DFT results

- Al<sub>2</sub>NP(11-20) slab [R3m], 3.5 Å thick film: HSE06 calculated band-gap energy 3.6 eV
- TiMoTe<sub>4</sub> [Pmn2<sub>1</sub>]: vdW-DF-cx calculated band-gap energy 0.0 eV
- GaAlB<sub>2</sub>N<sub>4</sub>(11-20) slab [P3m1], 5.8 Å thick film: HSE06@PBE calculated band-gap energy 3.2 eV
- PdHg, (110) film, about 11 Å thick, with Fe for the outermost Hg: PBE calculated band-gap energy 0.0 eV
- HfZrVN<sub>3</sub>(11-20) slab [P3m1], 9.5 Å thick film: BLYP (remark: doubtful) calculated band-gap energy 0.0 eV
- SnPtS<sub>4</sub> [C2/m]: HSE06@PBE calculated band-gap energy 1.2 eV
- beta-indium monoselenide [P6<sub>3</sub>/mmc], nanosheet, 1L nanosheet: HSE06@PBE calculated band-gap energy 2.4 eV; vs experimental value: bulk InSe (P63/mmc): band gap = 1.28 eV
- tetragonal BaO2 [I4/mmm], (001) surface, 13.7 Å film: r²SCAN calculated band-gap energy 2.8 eV
- CaAlSi, (11-20)-oriented film, ca. 10 Å thick, in the ordered crystal's own setting, outermost Ca sites occupied by Cd: PBE+D4 calculated band-gap energy 0.0 eV
- LaB<sub>12</sub> (lanthanum dodecaboride) [Fm-3m], (001) surface, 11.4 Å thick film: PBE calculated band-gap energy 0.0 eV
- YScAs<sub>2</sub>(110) slab [P4/mmm], 8.4 Å thick film: PBEsol calculated band-gap energy 0.0 eV
- GeBi<sub>2</sub>Te<sub>4</sub> [R-3m], nanosheet, number of layers: 2: HSE06 calculated band-gap energy 1.1 eV; vs experimental value: bulk GeBi2Te4 (R-3m): band gap = 0.18 eV
- AlGaF<sub>6</sub> [R-3]: WC calculated band-gap energy 5.7 eV
- rock-salt ScN [Fm-3m], (001) surface, 13.5 Å film: LDA (VWN) calculated band-gap energy 0.0 eV; vs experimental value: bulk ScN (Fm-3m): band gap = 0.9 eV
- TaTiRu<sub>2</sub>(110) slab [P4/mmm], 8.8 Å thick film: PBEsol calculated band-gap energy 0.0 eV
- Sr<sub>2</sub>TiSnO<sub>6</sub> [Fm-3m]: revPBE calculated band-gap energy 2.7 eV
- NbN (niobium nitride) [I4<sub>1</sub>md]: HSE06 calculated band-gap energy 0.9 eV; vs experimental value: NbN (δ, cubic, Fm-3m): band gap = 0 eV (a metal, no gap)
- LiOH (lithium hydroxide) [P4/nmm], nanosheet, number of layers: 5: HSE06@PBE calculated band-gap energy 5.5 eV
- NiO (nickel oxide) [Fm-3m], (110) surface, 4.4 Å thick film: PBEsol (remark: not the ground state) calculated band-gap energy 0.0 eV; vs experimental value: bulk NiO (Fm-3m): optical gap = 3.8 eV (at an unstated temperature, by optical reflectance)
- Ni<sub>2</sub>CuZn<sub>3</sub> [P4/mmm]: PW91 calculated band-gap energy 0.0 eV
- CdMnCl<sub>4</sub> [C2/m], nanosheet, 1L nanosheet: HSE06 calculated band-gap energy 4.6 eV
- ZrGa<sub>3</sub>(100) slab [I4/mmm], 9.7 Å thick film: vdW-DF-cx calculated band-gap energy 0.0 eV
- NaC (sodium carbide) [I4<sub>1</sub>/acd], (110) surface, 9.5 Å thick film: AM05 calculated band-gap energy 3.4 eV
- MoSi2-type Ti<sub>2</sub>Zn: r²SCAN calculated band-gap energy 0.0 eV